* C36 NbCo2 (P6_3/mmc, #194), at 20 GPa: LDA density of states within about 0.4 eV of the Fermi level 1.381 states/eV per atom
* WS3 (tungsten trisulfide) (P6/mmm, #191): GFN1-xTB (tight binding) density of states within about 0.4 eV of the Fermi level 0.304 states/eV per atom, energy relative to the P4/nmm structure 26.39 meV/atom
* α-silver(II) fluoride (Pbca, #61), +1% biaxial strain in the (001) plane: optB88-vdW (remark: doubtful: the cell may not be fully relaxed) density of states within about 0.4 eV of the Fermi level 0.578 states/eV per atom, energy relative to the unstrained cell -0.766 meV/atom
* ZrTaCu2 (P4mm, #99), at 2 GPa: r2SCAN density of states within about 0.4 eV of the Fermi level 0.818 states/eV per atom
* Fe7Co4Ni3 (Pm): PBE density of states within about 0.4 eV of the Fermi level 1.013 states/eV per atom, spin polarisation near the Fermi level -44.23 %, largest spin moment on one atom 2.619 μB
* WMo2ReS8 (Imm2, #44), +1.6% biaxial strain in the (010) plane: PBE+D3(BJ) (remark: doubtful) density of states within about 0.4 eV of the Fermi level 0.257 states/eV per atom
* NbSi5C6 (P3m1), -1.6% biaxial strain in the (0001) plane: r2SCAN density of states within about 0.4 eV of the Fermi level 0.188 states/eV per atom, energy relative to the unstrained cell 9.798 meV/atom, mean in-plane stress, positive in tension -9.300 GPa
* Sn3Ge2C9 (R3m, #160): rev-vdW-DF2 density of states within about 0.4 eV of the Fermi level 0.123 states/eV per atom
* ScNb2VB4 (P1, #1): revPBE density of states within about 0.4 eV of the Fermi level 0.452 states/eV per atom
* Hf5Zr5Pt6 (Amm2, #38): r2SCAN density of states within about 0.4 eV of the Fermi level 0.813 states/eV per atom
* Ta5N6 (P6_3/mcm, #193): LDA (remark: doubtful) density of states within about 0.4 eV of the Fermi level 0.281 states/eV per atom
* NbSe2 (niobium diselenide), free-standing 2D crystal: PBEsol density of states within about 0.4 eV of the Fermi level 0.529 states/eV per atom
* Ti3VO8 (C2/m, #12), +3.6% shear strain between [010] and [100]: PBE (remark: doubtful) density of states within about 0.4 eV of the Fermi level 0.280 states/eV per atom, spin polarisation near the Fermi level 89.55 %
* Ti3C2Ge (P6_3/mmc, #194): PBE density of states within about 0.4 eV of the Fermi level 0.310 states/eV per atom
* Ta2WMoS8 (Cm, #8), +1.6% biaxial strain in the (001) plane: r2SCAN density of states within about 0.4 eV of the Fermi level 0.369 states/eV per atom
* Bi2Se (P-3m1): r2SCAN+D4 (remark: doubtful) density of states within about 0.4 eV of the Fermi level 0.449 states/eV per atom
* Fe6CoPt5 (P4/mmm), on the lattice of Fe6CoNi5: LDA (remark: doubtful) density of states within about 0.4 eV of the Fermi level 1.303 states/eV per atom, spin polarisation near the Fermi level 5.36 %, largest spin moment on one atom 1.557 μB
* Tl2Pb2FeO6 (I4/mmm, #139): PBE+rVV10L+U density of states within about 0.4 eV of the Fermi level 0.338 states/eV per atom, spin polarisation near the Fermi level 12.78 %, largest spin moment on one atom 3.648 μB
* LaFe3Si2 (P6/mmm, #191): rSCAN density of states within about 0.4 eV of the Fermi level 0.648 states/eV per atom, largest spin moment on one atom 2.343 μB
* SnSi7C4Ge4 (P3m1, #156), at 5 GPa: optB88-vdW (remark: doubtful: the cells may differ in a second way, such as a distortion that only some of them made, so their differences needn't come from the stated change) density of states within about 0.4 eV of the Fermi level 0.286 states/eV per atom
* Pt4S3Se5 (P3m1, #156), +3% shear strain between [0001] and [1-100]: rev-vdW-DF2 density of states within about 0.4 eV of the Fermi level 0.220 states/eV per atom, energy relative to the unstrained cell 1.812 meV/atom, shear stress 0.961 GPa
* HfWTi2O8 (Pm, #6): vdW-DF-C09 (remark: doubtful) density of states within about 0.4 eV of the Fermi level 0.409 states/eV per atom
* FeO (iron(II) oxide) (I-4m2, #119): WC density of states within about 0.4 eV of the Fermi level 1.104 states/eV per atom, largest spin moment on one atom 2.504 μB; vs measured: FeO (Fm-3m): ordered moment = 4.03 μB (for Fe, for the composition Fe₀.₉₉O, at 8 K, by neutron diffraction, on a powder)
* MgCd2CoO4 (Cm, #8), -4.5% uniaxial strain along [001]: PBEsol density of states within about 0.4 eV of the Fermi level 0.329 states/eV per atom, largest spin moment on one atom 2.207 μB, energy relative to the unstrained cell 6.296 meV/atom, uniaxial stress, positive in tension -2.759 GPa
* bismuth-IV: PBE density of states within about 0.4 eV of the Fermi level 0.566 states/eV per atom, energy relative to the C2/m structure 28.76 meV/atom
* CoPd6Si (P4/mmm): LDA density of states within about 0.4 eV of the Fermi level 1.077 states/eV per atom, largest spin moment on one atom 1.951 μB
* Al5BN3Sb3 (Cm, #8), at 3 GPa: LDA density of states within about 0.4 eV of the Fermi level 0.210 states/eV per atom
* MnFe2Ni3 (C2/m, #12), -1.5% biaxial strain in the (100) plane: BLYP density of states within about 0.4 eV of the Fermi level 0.991 states/eV per atom, spin polarisation near the Fermi level 4.90 %, largest spin moment on one atom 2.663 μB
* Nb6C5 (C2/m, #12), on the lattice of Mo6C5: LAK density of states within about 0.4 eV of the Fermi level 0.311 states/eV per atom
* ReCrO4 (Immm), +1.5% uniaxial strain along [001]: PBE density of states within about 0.4 eV of the Fermi level 0.348 states/eV per atom, largest spin moment on one atom 2.472 μB, energy relative to the unstrained cell 2.306 meV/atom, uniaxial stress, positive in tension 5.176 GPa; vs measured: unstrained ReCrO4 (C2/m): ordered moment = 1.91 μB (for Cr, 2 K, neutron powder diffraction)
* W2MoReS8 (P-6m2, #187), +4.5% shear strain between [1-100] and [0001]: LDA density of states within about 0.4 eV of the Fermi level 0.254 states/eV per atom, largest spin moment on one atom 0.000 μB
* Co3RuSi8 (Pmmm, #47): revPBE density of states within about 0.4 eV of the Fermi level 0.413 states/eV per atom